DFT (PBEsol) predicts that NbN (niobium nitride) (I41md) (+2.4% biaxial strain in the (001) plane) (remark: without LO-TO splitting) has a highest-frequency Γ mode without LO–TO splitting of 573 1/cm.

rVV10 gives GeSe (germanium selenide) (P21/m) (on the lattice of SnSe) an average nearest-neighbour interatomic distance of 2.604 Å and an average distance from the Ge site to its 3 nearest neighbors of 2.714 Å.

HSE06 hybrid DFT predicts that rutile germanium dioxide (P42/mnm) (+4.5% shear strain between [001] and [110]) (remark: doubtful: two programs disagree under PBEsol) has a computed E_g^dir of 3.803 eV. When unstrained GeO2 (rutile, P42/mnm) is measured, the band gap is 4.68 eV (10 K, optical absorption).

HSE06 hybrid DFT predicts that BaCa2Sr3F6 (C2/m) has an average volume per atom of 24.6 Å3/atom.